First-principles data

Calculations on CrMn3O8 (P63mc) with PBE+U yield a formation energy per atom of -1.83 eV/atom.
With GW (G0W0 from PBE), we obtain for MoSSe (#186) (remark: doubtful) a computed minimum vertical band gap of 2.006 eV.
Calculations on TiSiO₄ (#82) with PBE yield a V/N of 20.9 Å³/atom.
With PBEsol, we obtain for Mg₄GeSiO₈ (#216) a min. optical phonon freq. at Γ (imag. as negative) of 198.9 cm⁻¹, a mean electronic dielectric constant ε∞ of 3.212, a polarization-averaged long-wavelength refractive index of 1.792 and a Δn (ne − no) of 0.000.
Calculations on Nb2CN (P4/mmm) (+4.5% uniaxial strain along [100]) with LAK yield a computed energy band gap of 0.00 eV.
With PBEsol, we obtain for PbZrO₂Se (#123) (at a pressure of 3 GPa) a hole effective mass mh* harmonically averaged over directions of 0.165 m0.
With revPBE, we obtain for ordered W₀.₅Mo₀.₅O₃ (#6) ((001) biaxial strain, ε = +3%) a computed minimum vertical band gap of 2.568 eV.
Calculations on Na₂CaOF₂ (#123) (uniaxial strain ε = +1% along [001]) with PBE yield a strain averaged over the two transverse directions of -0.263 %.
Calculations on Ge₂Si (#139) with PBE yield a formation energy per atom of 0.41 eV/atom.
Calculations on TiTaMo2 (P4/mmm) with revPBE yield a near-Fermi-level density of states (DOS, window half-width ≈ 0.2 eV) of 1.321 states/eV per atom and a mean magnitude of the group velocity on the Fermi surface of 4.296 10⁵ m/s.
With PW91, we obtain for Cu2CdSnO4 (P-3m1) a near-Fermi-level density of states (DOS, window half-width ≈ 0.2 eV) of 0.569 states/eV per atom and a maximum local spin moment of 0.001 μ_B.
With MACE-MPA-0 (machine-learned potential), we obtain for HfZr₅N₆ (#12) (remark: without LO-TO splitting) a highest Γ-point phonon frequency of 480 cm⁻¹.
With MACE-MPA-0 (machine-learned potential), we obtain for InNaO (#93) a V/N of 22.1 Å³/atom.
Calculations on Ga4C (R-3m) with r2SCAN yield a formation energy per atom of 0.44 eV/atom.
Calculations on Pb₂NbSnO₆ (#123) with PBE yield a near-Fermi-level density of states (DOS, window half-width ≈ 0.2 eV) of 0.306 states/eV per atom.
With PBEsol+D3(BJ), we obtain for Mg₂Cd₂S₃Se (#65) (remark: doubtful) a VRH shear modulus G of 46.35 GPa, an E_Hill of 117.8 GPa, a Voigt-Reuss-Hill Poisson ratio ν_VRH of 0.271, a longitudinal sound velocity vl (polycrystalline) of 5.460 km/s, a polycrystalline shear wave velocity of 3.062 km/s and an elastic Debye temperature θD of 381.3 K.
With PBEsol, we obtain for YPtCu₄ (#216) a near-Fermi-level density of states (DOS, window half-width ≈ 0.2 eV) of 0.602 states/eV per atom.
With PBE+D3(BJ), we obtain for GaNbS4 (P2/m) (-1% biaxial strain in the (100) plane) a lattice constant a of 5.543 Å, a b-axis lattice constant of 3.387 Å, a unit-cell parameter c of 6.119 Å, a crystal density of 4.208 g/cm^3, an average nearest-neighbor distance ⟨dNN⟩ of 2.406 Å and a min. Ga–1NN distance of 2.379 Å.
Calculations on ordered Sr₀.₂₅Ca₀.₇₅F₂ (#221) (uniaxial strain ε = +3% along [111]) with GW (G0W0 from PBE) yield a computed energy band gap of 10.41 eV.
Calculations on MgScGaSnN₄ (#6) with PBE yield a computed minimum vertical band gap of 1.143 eV.
With PBEsol, we obtain for In₃Ga₂P₃As₂ (#160) a V/N of 24.3 Å³/atom.
With PET-OMAD-S (machine-learned potential), we obtain for LiNa₂CuSe₂ (#187) a V/N of 19.7 Å³/atom.
With PBEsol, we obtain for CoO (R3m) (-2% biaxial strain in the (0001) plane) a maximum local spin moment of 1.970 μ_B and an average in-plane stress (tensile positive) of -4.080 GPa. Experiment gives unstrained CoO (Fm-3m) an ordered moment of 3.864 μB (for Co, 100 K, neutron powder diffraction).
With r2SCAN+rVV10, we obtain for SnCdS₂ (#123) a bulk elastic modulus of 71 GPa.